Computed values

* orthorhombic AuFrSe in Cmcm: r2SCAN meta-GGA ε<sub>s</sub> 7.4
* trigonal Mg<sub>2</sub>CaP<sub>2</sub>O<sub>8</sub> in P-3: r2SCAN meta-GGA formation energy -2.92 eV per atom
* tetragonal Hg<sub>4</sub>SeTe<sub>3</sub> in P-4m2: PBEsol+D3 calculated band-gap energy 0.00 eV
* trigonal Rh<sub>2</sub>BaO<sub>6</sub> in P-31m: HSE06 hybrid DFT formation energy -1.06 eV per atom
* L12 MnNi3 in Pm-3m: r²SCAN+rVV10 average volume per atom 11.1 A^3/atom; vs experiment: volume = 11.60 Å³/atom (diffraction)
* orthorhombic calcium trisulfide in Aea2: HSE06 hybrid DFT (remark: without LO-TO splitting) maximum zone-center phonon frequency (no LO-TO splitting) 524 cm⁻¹
* In3AlAs4 in P3m1, -0.75% biaxial strain in the (0001) plane: PET-OMAD-S (machine-learned potential) (remark: without LO-TO splitting) maximum zone-center phonon frequency (no LO-TO splitting) 342 cm⁻¹
* AuCNS in R3m: r2SCAN meta-GGA calculated band-gap energy 1.37 eV
* rock salt lanthanum monoxide in Fm-3m: DFT (PBEsol) room-temperature resistivity 15.3 μΩ·cm; vs experiment: resistivity = 270 μΩ cm (NaCl type, 300 K)
* epsilon-indium(II) selenide, +1% uniaxial strain along [11-20]: rVV10 (remark: without LO-TO splitting) maximum zone-center phonon frequency (no LO-TO splitting) 210 cm⁻¹; vs experiment: unstrained InSe (P-6m2): highest zone-centre phonon = 226 cm⁻¹ (Raman scattering)
* tetragonal Mo<sub>3</sub>Nb<sub>5</sub> in P4/mmm: optB86b-vdW calculated band-gap energy 0.00 eV
* orthorhombic Mg<sub>2</sub>PAs<sub>3</sub> in Cmc2<sub>1</sub>: r2SCAN meta-GGA D<sub>calc</sub> 3.458 g/cm³, average nearest-neighbor distance 2.386 angstrom, lattice parameter a 12.44 angstrom, lattice constant b 7.163 angstrom, lattice constant c 6.563 angstrom, avg. 1NN shell distance (As site) 2.314 angstrom
* BeS in P42/mnm: HSE06 hybrid DFT formation energy -1.14 eV per atom; vs experiment: BeS (F-43m): formation enthalpy = -55.8 kcal/mol, or -1.21 eV/atom (298 K)
* tetragonal Mg<sub>5</sub>SSe<sub>4</sub> in I4/mmm, -0.75% biaxial strain in the (001) plane: GW (G0W0 from r²SCAN) calculated band-gap energy 3.31 eV
* monoclinic AgK<sub>3</sub>Br<sub>3</sub>I in Cm: DFT (PBEsol) B<sub>0</sub> 14 GPa
* rhombohedral Mg<sub>2</sub>Zr<sub>3</sub> in R-3m: HSE06 hybrid DFT calculated band-gap energy 0.00 eV